vdW-DF2 gives lanthanum oxysulphate (La2O2(SO4)) in C2/c a lattice constant a of 14.674 Å, a lattice parameter b of 4.386 Å, a lattice parameter c of 8.585 Å and a ∠(a, c) of 107.23 deg. When it is measured, a = 14.349, b = 4.285, c = 8.386 Å (powder, neutron and X-ray diffraction, on the paper's own axes).